First-principles data

compound  space group  system  method  remark  result  observed
Pd3Ag  Pm-3m  -0.75% biaxial strain in the (001) plane  EAM (force field)  without LO-TO splitting  maximum zone-center phonon frequency (no LO-TO splitting) 208 cm-1  -
hexagonal HfZrAl  P6₃/mmc  -  BEEF-vdW  -  mean atomic volume 20.3 Å³ per atom  -
Ta2Nb3W  R-3m  -  GGA-PBEsol  -  softest optical mode frequency at q = 0 (negative if unstable) 114.5 cm-1  -
tetragonal Sc₃RuLiAg  I4/mmm  -  r²SCAN+rVV10  -  density of states N(E) averaged over approximately E_F ± 0.4 eV 0.711 states/eV per atom; enthalpy of mixing ΔH_mix from the P4/mmm end members Sc₃RuAg₂ and Sc₃RuLi₂ -25.92 meV per atom  -
L12 MnNi3  Pm-3m  -2% uniaxial strain along [110]  optB88-vdW  -  computed band gap 0.00 eV  unstrained MnNi3 (ordered fcc, Pm-3m): band gap = 0 eV (metallic, no gap)
monoclinic RbTlI₂O₆  Pm  -  GGA-PBEsol  -  mean atomic volume 17.8 Å³ per atom  -
hexagonal Ru₄CuAl₅  P6̄m2  -  GGA-PBEsol  -  computed band gap 0.00 eV  -
rhombohedral Sb₃GaAlN₅  R3m  -  r²SCAN  -  mean atomic volume 15.0 Å³ per atom  -
rhombohedral CaLaAsSe  R3m  -  r²SCAN  without LO-TO splitting  maximum zone-center phonon frequency (no LO-TO splitting) 212 cm-1  -
Sc2PbSnO6  R3  -  HSE  -  mean atomic volume 13.0 Å³ per atom  -
monoclinic ordered Sc₂Se₁.₅S₀.₅Te  C2  on the lattice of Y4Se3STe2  HISS  -  computed direct band gap 2.735 eV  -
orthorhombic zirconium germanate  Cmmm  -2.25% uniaxial strain along [100]  r²SCAN  -  mean atomic volume 11.0 Å³ per atom  unstrained ZrGeO4 (I41/a): volume = 10.41 Å³/atom (diffraction)
rhombohedral AlBiSbInO₆  R3  at 2 GPa  DD-r²SCANH  -  computed band gap 4.83 eV  -
trigonal Li₂InO₂F  P3̄m1  -  GGA-PBEsol  without LO-TO splitting  maximum zone-center phonon frequency (no LO-TO splitting) 553 cm-1  -
rock-salt zirconium carbide  Fm3̄m  +3% biaxial strain in the (110) plane  HSE  -  softest optical mode frequency at q = 0 (negative if unstable) 329.6 cm-1  -
rhombohedral SrMgPd₂  R3̄m  -  MACE-MPA-0 (machine-learned potential)  -  VRH shear modulus G 23.47 GPa; E_VRH 60.13 GPa; C11 91.29 GPa; C12 36.40 GPa; C13 25.40 GPa; C33 64.36 GPa  -